Calculated properties

B2 MgY (space group Pm-3m) / PBEsol / formation energy from the elements: -0.1 eV/atom; vs experiment: formation enthalpy = -25.2 kJ/mol (powder)
CsMgF3 (space group No. 221), P4/mbm symmetry prior to optimization / PET-MAD-S 1.6 (machine-learned potential) / formation energy from the elements: -3.5 eV/atom
Ca3Ag4In2 (space group No. 12) / PBEsol / formation energy from the elements: -0.3 eV/atom
Rb4MoS4 (space group P-43m) / r2SCAN / formation energy from the elements: -1.1 eV/atom
Cr7Se8 (space group No. 12) / MACE-MPA-0 (machine-learned potential) / formation energy from the elements: -0.4 eV/atom
Hg5Cd2Te7 (space group R-3m) / PBEsol / formation energy from the elements: -0.1 eV/atom
IrAg (space group Pm-3m) / PBEsol / formation energy from the elements: 0.8 eV/atom
SrAg3 (space group No. 194) / r2SCAN+SOC / formation energy from the elements: -0.2 eV/atom
In2PBi (space group No. 122) / SCAN+rVV10 (remark: doubtful: it includes the strain energy of another functional's geometry) / formation energy from the elements: -0.1 eV/atom
AgCd2GaO4 (space group No. 40) / BLYP (remark: doubtful: it includes the strain energy of another functional's geometry) / formation energy from the elements: -1.1 eV/atom
W2VSnTe8 (space group P3m1) / LDA (remark: doubtful: it includes the strain energy of another functional's geometry) / formation energy from the elements: 0.0 eV/atom
AgAuAl2O4 (space group No. 187) / vdW-DF-C09 / formation energy from the elements: -2.1 eV/atom
SnTiH6 (space group No. 225) / rSCAN / formation energy from the elements: 0.3 eV/atom
HgIn4P4Se (space group No. 160) / LDA (remark: doubtful: it includes the strain energy of another functional's geometry) / formation energy from the elements: -0.2 eV/atom
CaIr2In2 (space group No. 139), initial structure: Fmmm / RPA@r2SCAN (remark: doubtful: it includes the strain energy of another functional's geometry) / formation energy from the elements: -0.3 eV/atom
TiCu2Al (space group No. 123) / LDA (remark: doubtful: it includes the strain energy of another functional's geometry) / formation energy from the elements: -0.2 eV/atom
Ru3Ni3Ge2Si2 (space group No. 8) / PBEsol / formation energy from the elements: -0.3 eV/atom
Ta3MgN (space group No. 63) / HSE06 (remark: doubtful: it includes the strain energy of another functional's geometry) / formation energy from the elements: -0.5 eV/atom
ZnAl4As4Se (space group No. 160) / r2SCAN / formation energy from the elements: -0.7 eV/atom
PtPdSi2 (space group No. 225) / PBEsol / formation energy from the elements: -0.4 eV/atom
Hf2CoCu3Al2 (space group No. 156) / r2SCAN+rVV10 / formation energy from the elements: -0.4 eV/atom
Cd3HfRh8 (space group No. 156) / PBEsol / formation energy from the elements: -0.2 eV/atom
Ca5Cd4Al (space group No. 123) / r2SCAN / formation energy from the elements: -0.3 eV/atom
NaInAs (space group No. 12) / r2SCAN / formation energy from the elements: -0.5 eV/atom
SrYZn2Ga2 (space group No. 164) / LDA (remark: doubtful: it includes the strain energy of another functional's geometry) / formation energy from the elements: -0.5 eV/atom
MgZr3As (space group No. 221) / PBEsol / formation energy from the elements: -0.1 eV/atom
Pb4Hg2Se5Te (space group No. 164) / PET-OMat-S (machine-learned potential) / formation energy from the elements: -0.4 eV/atom
Co6BSiGe (space group No. 174), spin-polarized, FM / mBEEF (remark: doubtful: it includes the strain energy of another functional's geometry) / formation energy from the elements: -0.2 eV/atom
Z-phase TaCrN (space group No. 129) / LDA (remark: doubtful: it includes the strain energy of another functional's geometry) / formation energy from the elements: -1.0 eV/atom
SrAuO2 (space group No. 65) / vdW-DF-cx (remark: doubtful: it includes the strain energy of another functional's geometry) / formation energy from the elements: -1.7 eV/atom
CoSnAl2 (space group No. 63) / AM05 (remark: doubtful: it includes the strain energy of another functional's geometry) / formation energy from the elements: -0.2 eV/atom
Zr4GaB (space group No. 124) / PBEsol / formation energy from the elements: -0.4 eV/atom